Compound  Space group  System  Functional  Remark  Result  experiment
LiCd2GaSe4  I-4  -  DFT (PBEsol)  -  elastic tensor component C13 36.85 GPa; elastic tensor component C33 57.58 GPa; elastic tensor component C44 21.33 GPa; νH 0.335; longitudinal sound speed in the polycrystalline material 3.624 km/s; transverse acoustic velocity vT in polycrystalline form 1.806 km/s  -
Ag3AuSe2  R32  -  r²SCAN+SOC  -  heat of formation -0.11 eV per atom  Ag3AuSe2 (I4132): formation enthalpy -77 kJ/mol (at 298 K, by galvanic cell measurements)
BeO  P42/mnm  -  HSE06+BSE  -  binding energy of the first direct exciton 0.964 eV; n at 589 nm including e–h interaction 1.756  BeO (bromellite (wurtzite type), P63mc): refractive index 1.719 (at 589 nm); BeO (wurtzite, P63mc): exciton binding energy 175 meV
AgZr3  P-6m2  -  DFT (PBEsol)  -  N(E) within ~0.2 eV of EF 1.053 states/eV per atom; avg. Fermi velocity vF 3.288 10⁵ m/s; direction-averaged Drude plasma frequency 4.411 eV; intraband plasma energy for polarisation parallel to the basal plane 4.158 eV; ħω_p,c 4.879 eV; ρ × λ (directional average) 10.97 10⁻¹⁶ Ω m²  -
CoNi2Ga  P4/mmm  -  TM  -  heat of formation -0.25 eV per atom  -
Hg2Zn2Se3Te  Cm  -1.2% biaxial strain in the (001) plane  r2SCAN meta-GGA  -  V/N 27.1 A^3/atom  -
HfV2Ga4  I4/mmm  -  r2SCAN meta-GGA  -  N(E) within ~0.2 eV of EF 0.337 states/eV per atom  -
Ga4B2N4AsP  Cm  -  PET-MAD-S 1.6+D3(BJ) (machine-learned potential)  -  V/N 11.7 A^3/atom  -
MnFeCo2Ni8  Fmm2  -  HSE06 hybrid DFT  doubtful: the cell isn't fully relaxed  calculated band-gap energy 0.00 eV  -
gallium  P-1  -  DFT-LDA  -  V/N 17.5 A^3/atom  Ga (Cmcm): volume 18.68 Å³/atom (257 K, diffraction)
Sc6InBi2S3  C2/m  on the lattice of Sc6InGa2S3  HSE06 hybrid DFT  -  N(E) within ~0.4 eV of EF 0.439 states/eV per atom  -
Pb4ZnS3Se2  R3m  -  LAK  -  directionally averaged hole effective mass (harmonic mean) 0.463 m_e  -
Y4AgIn  P4/mmm  -  SCAN+rVV10  -  N(E) within ~0.2 eV of EF 1.319 states/eV per atom  -
Cs2PdH4  P42/mnm  +3.6% uniaxial strain along [001]  r2SCAN meta-GGA  without LO-TO splitting  highest-frequency Γ mode without LO–TO splitting 1865 cm^-1  -
NbRhCu4  F-43m  at 3 GPa  DFT (PBEsol)  -  V/N 12.3 A^3/atom  -
LiNbSe3  R3c  -  DFT (PBEsol)  -  lowest ω_opt(Γ) (< 0 if imaginary) 32.78 cm^-1  -
hexagonal lithium peroxide  -  +0.8% biaxial strain in the (0001) plane  r2SCAN meta-GGA  doubtful  isotropic average of the lattice thermal conductivity tensor at 300 K 6.615 W/(m·K); lattice contribution to the c-axis thermal conductivity at 300 K 5.313 W/(m·K); mean phonon thermal conductivity κph at 300 K, excluding phonon-isotope scattering 6.688 W/(m·K)  -
ordered CaAs0.5P3.5  P1  -  DFT (PBEsol)  -  B0 49 GPa  -
SnZrF6  R-3  -  r²SCAN+D3(BJ)  -  lowest ω_opt(Γ) (< 0 if imaginary) -26.56 cm^-1; mean high-frequency relative permittivity 2.315; long-wavelength index of refraction (isotropic average) 1.522; signed birefringence (nε − nω) 0.000  -
Pt2InF8  C2/m  +1% biaxial strain in the (010) plane  MS-B86bl  -  N(E) within ~0.4 eV of EF 0.232 states/eV per atom  -
Ni5Al  Cmmm  -  HSE06 hybrid DFT  doubtful  V/N 11.2 A^3/atom  -
inverse spinel ferroferric oxide  -  -3% uniaxial strain along [001]  r2SCAN meta-GGA  -  lowest ω_opt(Γ) (< 0 if imaginary) 128.8 cm^-1  -
Sr2NiSi3  Pmm2  -  MS-PBEl  -  heat of formation -0.41 eV per atom  -
cristobalite-type aluminium phosphate  I-4  -  HSE06 hybrid DFT  -  calculated direct band gap 7.528 eV  -
HfRhP  F-43m  -  DFT (PBEsol)  -  B0 180 GPa  -
zinc-blende CdS  F-43m  -  B3PW91  -  calculated band-gap energy 2.31 eV  band gap 2.48 eV (cubic)
dihafnium silicide  I4/mcm  -  r2SCAN meta-GGA  -  lattice constant a 6.559 Å; lattice constant c 5.169 Å; crystallographic density Dx 11.50 g/cc; mean distance to the closest neighbouring atom 2.723 Å; shortest Hf–X distance (X in the first shell) 2.793 Å; distance from Hf to its farthest first-shell neighbor 3.501 Å  a = 6.48, c = 5.21 Å (tetragonal), density 11.685 g/cm³ (X-ray)
RhPt  Pmmn  -  PET-OMAD-S (machine-learned potential)  -  heat of formation -0.03 eV per atom  -
Mo3Si2  P4/mbm  on the lattice of Nb3Si2  DFT (PBEsol)  -  mean distance to the closest neighbouring atom 2.588 Å; d_avg (Mo site to first-shell neighbours) 2.623 Å  -
BiPO4  Cmcm  -  DFT (PBEsol)  without LO-TO splitting  highest-frequency Γ mode without LO–TO splitting 1027 cm^-1  BiPO4 (P21/c): highest zone-centre phonon 1076 cm⁻¹ (FTIR of powder)
InAl2NAs2  Cm  -  DFT-LDA  -  V/N 18.8 A^3/atom  -
MgPt2In  I4/mmm  +1.5% biaxial strain in the (001) plane  HSE06 hybrid DFT  without LO-TO splitting  highest-frequency Γ mode without LO–TO splitting 277 cm^-1  -